DFT results

Task: estimate the MACE-MPA-0 (machine-learned potential) result for MoWIr2Co4 (Amm2) (1 + 1 superlattice).
Answer: volume 12.8 Å³ per atom

Task: estimate the BLYP result for Ni4In3Sn3 (P2/c) (2 + 2 superlattice) (remark: doubtful: it includes the strain energy of another functional's geometry).
Answer: formation energy 0.07 eV per atom

Task: estimate the HSE result for W4BC (P2/c) (1 + 1 superlattice) (remark: doubtful: it includes the strain energy of another functional's geometry).
Answer: formation energy -0.07 eV per atom

Q: What does GGA-PBEsol give for Sc2SeSF2 (P4mm) (1 + 1 superlattice)?
A: The calculated band gap is 0.45 eV.

Q: What does SOGGA give for NbPd3 (Pmmn)?
A: The density of states within about 0.4 eV of the Fermi level is 0.576 states/eV per atom.

Q: What does GGA-PBEsol give for Au3PdIn (P3m1)?
A: The formation energy is -0.08 eV per atom.

Task: estimate the GGA-PBEsol result for VAu2 (Immm).
Answer: formation energy -0.01 eV per atom

Q: What does SCAN give for a sheet of InGaSe2 (two layers, turned 180°, Se over Se) (remark: doubtful)?
A: The electron affinity is 4.15 eV.

Q: What does HSE give for YCu3As2 (P-3m1)?
A: The density of states within about 0.4 eV of the Fermi level is 0.046 states/eV per atom.

Q: What does LDA give for Mg2TiVIr2Zn2 (Pmn21) (2 + 2 superlattice)?
A: The volume is 14.1 Å³ per atom.

Task: estimate the r²SCAN result for CaUSi4 (Pmma) (2 + 2 superlattice) (remark: not the ground state; doubtful: it relaxed to a cell whose proportions differ from the given one's by over 8%).
Answer: formation energy -0.38 eV per atom

Q: What does GGA-PBEsol give for YbNi2As2 (I4/mmm)?
A: The volume is 15.5 Å³ per atom.

Q: What does HSE give for NaLiLaBiSe4 (Pm) (2 + 2 superlattice)?
A: The formation energy is -1.36 eV per atom.

Q: What does r²SCAN give for MgIr2Sn2 (Pmmn)?
A: The calculated band gap is 0.00 eV.

Q: What does r²SCAN give for IrGe (Pnma)?
A: The formation energy is -0.33 eV per atom.
When it is measured, the formation enthalpy is -66.21 kJ/mol (direct synthesis calorimetry).

Q: What does HSE give for a 2D sheet of SnAt2 (two layers, turned 180°, At over At)?
A: The calculated smallest direct gap is 2.232 eV.